Simulation summary

HSE06 gives the point defect Ag$_\text{Zn}$ in zinc telluride (P6$_{4}$22, no. 181) (substituted fraction x = 1/12) a computed widest band gap in the vicinity of the Fermi level of 1.086 eV and a computed E$_{LUMO}$ − E$_{HOMO}$ of 0.000 eV. In the lab, undoped ZnTe (phase not stated) shows a band gap of 2.26 eV (300 K, direct; zincblende and wurtzite not distinguished). LDA gives the point defect W$_\text{Ta}$ in Na$_{2}$LiTaS$_{4}$ (P-42m, no. 111) (substituted fraction x = 1/4) a net spin magnetic moment per cell of 1 μ_B and a maximum local spin moment of 0.519 μ_B. HSE06 gives lithium metagermanate (Imm2, no. 44) a mean atomic volume of 10.5 Å^3/atom. Measurements on Li2GeO3 (Cmc21) find a volume of 10.66 Å³/atom (diffraction). r2SCAN predicts that CuAu-type copper indium sulfide has a cell parameter a of 3.932 Å and a lattice constant c of 5.489 Å. In experiments on it, a = 3.932, c = 5.498 Å (single crystal, single-crystal X-ray diffraction). PBEsol predicts that the point defect Hg$_\text{Al}$ in MgZnGaAl$_{2}$ (I4mm, no. 107) (substituted fraction x = 1/10) has a substitution energy E$_{sub}$ of 0.21 eV. LDA (VWN) predicts that titanium diselenide (R-3m, no. 166) has an average DOS within approximately ±0.2 eV of the Fermi level of 0.316 states/eV per atom and a Fermi-surface average of v$_{F}$ of 3.689 10⁵ m/s. PBEsol gives HoCsSe2 (R-3m) a D$_{calc}$ of 6.064 g/cm^3, an average distance from each atom to its closest neighbor of 3.028 Å and an average distance between Ho and its 6 nearest neighbours of 2.858 Å. MACE-MPA-0+D3(BJ) (machine-learned potential) predicts that the neutral point defect Ga$_\text{In}$ in ordered In$_{0.5}$Ga$_{0.5}$S (P6$_{3}$mc, no. 186) (32-atom cell, μ$_{i}$ = μ$_{i}$(pure element)) has a defect formation enthalpy ΔH$_{f}$ of -0.31 eV. PBEsol gives a (110)-oriented half-Heusler TaIrGe surface (6.3 Å thick) a surface energy per unit area of 2.61 J m⁻². TM gives a (001)-oriented CoS$_{2}$Cl$_{2}$ surface (C2/m, no. 12) (20.9 Å thick) (remark: doubtful: a missing or small moment may come from starting with too little spin, or none) a work function φ of 5.84 eV. LAK gives ordered Hf$_{1.5}$Zr$_{0.5}$Pd (P4mm, no. 99) an average DOS within approximately ±0.4 eV of the Fermi level of 0.623 states/eV per atom. r2SCAN predicts that the point defect C$_\text{O}$ (next to 2 Ag) in Ba$_{2}$AgO$_{3}$ (Immm, no. 71) (substituted fraction x = 1/15) has an average DOS within approximately ±0.4 eV of the Fermi level of 0.247 states/eV per atom. PBEsol predicts that the point defect Rb$_\text{Sr}$ in Sr$_{2}$Cu$_{3}$O$_{5}$ (Cmmm, no. 65) (substituted fraction x = 1/8) has a substitution energy E$_{sub}$ of 3.90 eV. HSE06+D3 predicts that a sheet of MoSeTe (Pnnm) (3 layers) has a computed band gap of 1.48 eV. r2SCAN gives a (110)-oriented Ti$_{2}$FeIr surface (P4/mmm, no. 123) (4.2 Å thick) (remark: doubtful) an average DOS within approximately ±0.2 eV of the Fermi level of 0.794 states/eV per atom, a spin polarization near the Fermi level of -33.09 % and a maximum local spin moment of 2.550 μ_B. PBEsol gives the neutral point defect V$_\text{Ag}$ in MgYAgCu (F-43m, no. 216) (supercell of 32 atoms) an average DOS within approximately ±0.4 eV of the Fermi level of 0.665 states/eV per atom.